Computed values

## trigonal TiSiO4 (P321, no. 150)
PBEsol results
remark: doubtful
lattice constant a: 5.323 Å
unit-cell parameter c: 9.283 Å
average distance from the Ti site to its 4 nearest neighbors: 1.805 Å

## rhombohedral SiC (R-3m, no. 166), +1.6% uniaxial deformation along [11-20]
SevenNet-l3i5 (machine-learned potential) results
remark: without LO-TO splitting
highest Γ-point phonon frequency: 862 cm^-1
expt.: unstrained SiC (3-layer polytype, F-43m): highest zone-centre phonon 795 cm⁻¹ (Raman)

## YCl3, nanosheet
PW91 results
electron affinity (EA): 3.3 eV

## SnGeS2 (Pmn21)
rVV10 results
theoretical density: 4.407 g/cm3
⟨dNN⟩: 2.577 Å
lattice constant a: 3.898 Å
unit-cell parameter b: 11.12 Å
unit-cell parameter c: 4.441 Å
average distance from the S site to its 3 nearest neighbors: 2.597 Å

## tetragonal ordered HgS0.5Te0.25Se0.25 (P-4m2, no. 115)
Stillinger-Weber (force field) results
bulk elastic modulus: 55 GPa

## hexagonal Na6MnP4 (P63mc, no. 186)
PBE results
mean atomic volume: 23 A^3/atom

## B2 PdZn (Pm-3m)
PBEsol results
theoretical density: 10.43 g/cm3
⟨dNN⟩: 2.610 Å
lattice constant a: 3.013 Å
average distance from the Pd site to its 8 nearest neighbors: 2.610 Å

## trigonal HfW5N6 (P-31m, no. 162)
r2SCAN results
calculated band-gap energy: 0.0 eV

## orthorhombic KLaRu2O6 (Amm2, no. 38), +3% (001) biaxial strain
r2SCAN+rVV10 results
elastic strain energy: 23.60 meV/atom
mean in-plane stress σ∥ (positive = tensile): 10.10 GPa

## tetragonal Lu2CH2 (I-4m2, no. 119), using the Y2CH2 cell parameters
PBEsol results
remark: doubtful: the k-points may have missed a band edge, or a crossing of bands
me*: 1.95 m_e

## monoclinic GaAlO3 (Cm, no. 8), at 10 gigapascals
PBE0@PBE results
calculated lowest direct bandgap: 6.026 eV
expt.: GaAlO3 (alloy, R-3c): band gap 6.45 eV (film, XPS energy-loss onset)

## tetragonal ordered Ba0.5Ca0.5ZrO3 (P4/mmm, no. 123)
AM05 results
remark: doubtful
directional harmonic mean hole mass ⟨1/mh*⟩⁻¹: 1.284 m_e

## PtAg3 (Pm-3m)
PBE results
Poisson's ratio (Voigt–Reuss–Hill average): 0.368
polycrystalline longitudinal sound velocity: 3.623 km/s
isotropic aggregate VS: 1.655 km/s
Debye characteristic temperature from elastic data: 215.0 K

## trigonal ordered Na1.5Li1.5P (P3m1, no. 156)
PBE results
remark: without LO-TO splitting
highest Γ-point phonon frequency: 348 cm^-1

## CoNi3Si8 (Pmmm), +3.6% uniaxial strain along [001]
PBEsol results
lattice constant a: 3.787 Å
unit-cell parameter b: 5.242 Å
unit-cell parameter c: 7.857 Å
theoretical density: 4.895 g/cm3
⟨dNN⟩: 2.315 Å
shortest Ni–neighbor distance in the first coordination shell: 2.312 Å

## orthorhombic RuCo5 (Amm2, no. 38), -3% (100) biaxial strain
PBE results
density of states within about 0.2 eV of the Fermi energy: 1.166 states/eV per atom
electron spin polarization in an energy window around EF: -11.99 %
largest on-site spin moment: 1.627 Bohr magnetons

## monoclinic Lu2C2O7 (C2/m, no. 12)
HSE06@PBE results
calculated band-gap energy: 6.1 eV

## trigonal Ge2VSbS5 (P3m1, no. 156)
HSEsol results
remark: doubtful: the k-points may have missed a band edge, or a crossing of bands
calculated band-gap energy: 0.9 eV

## tetragonal ordered In0.5Al0.5Sb (P-4m2, no. 115)
GW (G0W0@LDA) results
calculated lowest direct bandgap: 0.969 eV

## In5GaSb3As3 (Cm)
rSCAN results
remark: doubtful: it includes the strain energy of another functional's geometry
heat of formation: -0.3 eV per atom

## monoclinic Na6LiAgS4 (C2/m, no. 12)
PBE results
mean atomic volume: 24 A^3/atom

## 4H-SnS2
HSEsol results
calculated band-gap energy: 1.8 eV
expt.: band gap 2.22 eV (4-layer polytype, optical absorption)

## tetragonal MoNb2N3 (P4/mmm, no. 123)
PET-OMat-S (machine-learned potential) results
heat of formation: -0.7 eV per atom

## rhombohedral LaFeS3 (R3m, no. 160), at 1.5 gigapascals
PBE results
remark: doubtful
density of states within about 0.4 eV of the Fermi energy: 0.609 states/eV per atom